Cu₂InAlSe₃S [P1] / r²SCAN+rVV10 / bulk modulus: 73 GPa
Ta₂PdS₆ [C2/m] / optB86b-vdW / exfoliation energy: 25.5 meV/Å²
Sr₃GaN₃ [P6₃/m] / r²SCAN+rVV10 / formation energy: -0.86 eV per atom
SrSc₄Si₅O₁₇ [P2₁/m] / an estimate of Ce³⁺'s light (r²SCAN+U ΔSCF and a learned potential's force constants, scaled to measurement) / estimated energy of Ce³⁺'s 5d-4f emission: 3.46 eV
calcium orthostannate [Pbam], interstitial Fe (Feᵢ) / r2SCAN / volume that one added Fe atom takes up: 15.8 Å³ / change of the cell's net moment with one Fe atom added: 4 μB
NaNbO2 [P63/mmc] / r2SCAN / formation energy: -2.47 eV per atom
Mn₂Pd₃ [I4/mmm], (110) surface plane / r2SCAN / surface energy: 1.67 J/m²
TiMoN₂ [P6₃/mmc], spin-restricted / r2SCAN / formation energy: -1.05 eV per atom
antiperovskite Ni₃InN / r2SCAN / formation energy: -0.14 eV per atom
Sc₁₀Ga₃Sb₃ [Pmm2] / r2SCAN / net magnetic moment: 0.00 μB per atom
monoclinic dysprosia [C2/m], interstitial C (Cᵢ) / r²SCAN, against HSE06's band edges (remark: 4f levels left out) / defect's donor level, below the conduction-band bottom: 2.24 eV / defect's deepest level, from the nearer band edge: 2.64 eV
rubidium metatitanate [Cmcm] / HSE06 / calculated least direct gap: 5.23 eV